{"compound": "CdAg3", "space_group": "Pm-3m", "method": "WC", "cell volume per atom [A^3/atom]": 17.4}
{"compound": "Ru3NiAl4", "space_group": "Cmmm", "method": "MACE-MPA-0 (machine-learned potential)", "cell volume per atom [A^3/atom]": 13.3}
{"compound": "CoAuSn", "space_group": "I4/mmm", "method": "MACE-MPA-0 (machine-learned potential)", "cell volume per atom [A^3/atom]": 17.6}
{"compound": "monoclinic S", "space_group": "C2/c, monoclinic", "system": "(100) biaxial strain, ε = -1.5%", "experiment": "unstrained S (Fddd): volume 25.76 Å³/atom (298 K, diffraction)", "method": "HSE06+D3", "cell volume per atom [A^3/atom]": 27.6}
{"compound": "cubic Rh7Au", "space_group": "Fm-3m, cubic", "system": "uniaxial strain ∥ [110]: -2.4%", "method": "HSE06", "cell volume per atom [A^3/atom]": 13.8}
{"compound": "monoclinic C4H6As10", "space_group": "P2_1/c, monoclinic", "method": "r2SCAN+D3(BJ)", "cell volume per atom [A^3/atom]": 17.5}
{"compound": "monoclinic NbMgSr2O6", "space_group": "C2/m, monoclinic", "system": "(001) biaxial strain, ε = -3%", "method": "r2SCAN", "cell volume per atom [A^3/atom]": 12.3}
{"compound": "tetragonal AuCoTi4", "space_group": "P4/mmm, tetragonal", "method": "EAM (force field)", "remark": "doubtful: it relaxed to a cell whose proportions differ from the given one's by over 8%", "cell volume per atom [A^3/atom]": 16.7}
{"compound": "tetragonal Pb2In4RhLa2", "space_group": "I4/mmm, tetragonal", "method": "PBEsol", "cell volume per atom [A^3/atom]": 26.2}
{"compound": "monoclinic C4H6S", "space_group": "C2/c, monoclinic", "method": "r2SCAN+D3(BJ)", "remark": "doubtful: two programs disagree under rVV10", "cell volume per atom [A^3/atom]": 10.3}
{"compound": "FrKMnF5", "space_group": "Pmmm", "method": "r2SCAN+rVV10", "cell volume per atom [A^3/atom]": 19.1}
{"compound": "orthorhombic MoCr4Ti2Ta", "space_group": "Pmmm, orthorhombic", "method": "r2SCAN", "cell volume per atom [A^3/atom]": 13.8}
{"compound": "MnAgIn2Te4", "space_group": "I-42m", "method": "PBEsol", "cell volume per atom [A^3/atom]": 32.9}
{"compound": "MnAl6", "space_group": "Cmcm", "method": "r2SCAN", "cell volume per atom [A^3/atom]": 14.9}
{"compound": "rhombohedral Ni2AgIO6", "space_group": "R3, rhombohedral", "system": "(0001) biaxial strain, ε = +2%", "method": "HISS", "remark": "not the ground state", "cell volume per atom [A^3/atom]": 11.7}
{"compound": "rhombohedral VSb3Se8", "space_group": "R-3m, rhombohedral", "method": "vdW-DF2", "cell volume per atom [A^3/atom]": 29.4}